DFT results

[PET-MAD-S 1.6 (machine-learned potential)] Al3Rh2Ti [Pm]: volume = 14.6 Å³ per atom
[DFT (r2SCAN)] ordered Ba2Sb0.25P0.75 [Amm2] (remark: doubtful: the cell and its end members may not have kept one structure): energy of mixing from Ba2Sb and Ba2P in the I4/mmm structure = 17.12 meV/atom
[SevenNet-0+D3(BJ) (machine-learned potential)] rhombohedral moly disulfide, ε_[11-20] = +1.5%, uniaxial: volume = 17.2 Å³ per atom; vs measured: unstrained MoS2 (R3m): volume 17.61 Å³/atom (diffraction)
[rVV10] HfTiTe4 [P2/m], at 3 GPa: theoretical band gap = 0.00 eV
[SevenNet-0 (machine-learned potential)] Co2CsP2 [I4/mmm]: lowest optical phonon at the zone centre (negative if imaginary) = 58.05 cm⁻¹
[SevenNet-l3i5 (machine-learned potential)] GaGeRu [F-43m]: elastic constant C11 = 114.9 GPa, elastic constant C12 = 128.4 GPa, elastic constant C44 = -18.40 GPa
[vdW-DF-cx] α-GeSe [Pnma]: lowest optical phonon at the zone centre (negative if imaginary) = 44.33 cm⁻¹
[GFN1-xTB (tight binding)] CGeSi8 [R3m], at 4 GPa (remark: doubtful: the gap is so narrow that the bands may be crossed or inverted): theoretical band gap = 0.12 eV
[PBEsol+DMFT] Ti2MoAl5 [I4/mmm]: theoretical band gap = 0.00 eV
[BEEF-vdW] Hg2Zn3Se4Te [R3m], at 6 GPa (remark: without LO-TO splitting): highest zone-center phonon = 245 cm⁻¹
[hybrid DFT (HSE06)] Cu2MgS4Si [Pmn2_1]: theoretical smallest direct gap = 3.104 eV; vs measured: band gap 3.2 eV (powder, UV/Vis/NIR diffuse reflectance)
[DFT (r2SCAN)] CSi3 [P-6m2]: volume = 14.8 Å³ per atom
[AM05] NbPt2W [Pmmm]: density of states within about 0.2 eV of the Fermi level = 0.754 states/eV per atom, mean Fermi velocity = 4.068 10⁵ m/s
[hybrid DFT (HSE06)] ordered Mg2PbSe2.5S0.5 [C2/m]: mean distance from S to its 6 nearest neighbours = 2.710 Å, mean distance from Se to its 6 nearest neighbours = 2.870 Å
[DFT (PBEsol)] Ta5W3 [Cmmm]: phonon-limited resistivity at 300 K = 9.9 μΩ cm
[DFT (PBEsol)] Hf2MoP5Ta2 [P-6m2], same cell size and shape as Ta2Nb2MoP5: resistivity from phonons at 300 K (in the basal plane) = 55.87 μΩ cm, resistivity from phonons at 300 K (along c) = 255.2 μΩ cm, electron-phonon coupling constant λ = 0.530, electrons' mean free path at 300 K = 2.870 nm
[DFT (PBEsol)] ordered Sn0.5Ge0.4Si0.1 [Imm2], at 6 GPa: volume = 25.7 Å³ per atom
[PBEsol+DMFT] N6NbTa5 [P-6]: largest lasting moment of a d shell in the paramagnet = 0.000 μB, largest instantaneous moment of a d shell = 1.573 μB, mass enhancement of the quasiparticles = 1.013
[MACE-MPA-0 (machine-learned potential)] CdCs2S2 [Ibam]: shear modulus (Hill average) = 6.89 GPa, Young's modulus (Hill average) = 18.56 GPa, Poisson's ratio (Hill average) = 0.347, longitudinal speed of sound in a polycrystal = 2.685 km/s, transverse speed of sound in a polycrystal = 1.301 km/s, elastic Debye temperature = 131.7 K
[HSEsol] AuNaS2 [P4/mbm]: theoretical band gap = 1.57 eV
[DFT (PBEsol)] Ba4Mg [I4/m]: density of states within about 0.2 eV of the Fermi level = 1.604 states/eV per atom
[MACE-MPA-0 (machine-learned potential)] lead diselenide [I4/mcm] (remark: without LO-TO splitting): highest zone-center phonon = 203 cm⁻¹
[hybrid DFT (HSE06)] NiO2Pd [R-3m], +1% biaxial strain parallel to (0001), zero out-of-plane strain: theoretical band gap = 0.00 eV
[r²SCAN+D3(BJ)] 1T-vanadium(IV) selenide [P-3m1], -1.6% (0001) biaxial strain: magnetic moment = 0.36 μB per atom
[PET-OMat-S (machine-learned potential)] Ge3P4 [P-43m]: formation energy = 0.03 eV per atom
[DD-r²SCANH] Rb2CaClI3 [Immm]: theoretical band gap = 6.47 eV
[MACE-MPA-0 (machine-learned potential)] CdHg2MnS4 [Cm] (remark: not the ground state): bulk modulus = 48 GPa
[DFT (r2SCAN)] Nb3W4 [R-3m]: volume = 16.7 Å³ per atom
[PET-OMAD-S (machine-learned potential)] Li4CdN2 [R-3m]: volume = 10.8 Å³ per atom
[HISS] CdMg5S2Se3Te [Pmm2] (remark: doubtful: it includes the strain energy of another functional's geometry): energy of mixing from Mg5CdS3Se3 and Mg5CdTe3Se3 in the Pmm2 structure = 24.19 meV/atom
[hybrid DFT (HSE06)] CdF6RbSb [P312]: theoretical smallest direct gap = 5.212 eV
[SevenNet-l3i5 (machine-learned potential)] PtRu4Ti [F-43m]: shear modulus (Hill average) = 33.95 GPa, Young's modulus (Hill average) = 97.57 GPa, elastic constant C11 = 303.3 GPa, elastic constant C12 = 234.6 GPa, elastic constant C44 = 33.68 GPa, Poisson's ratio (Hill average) = 0.437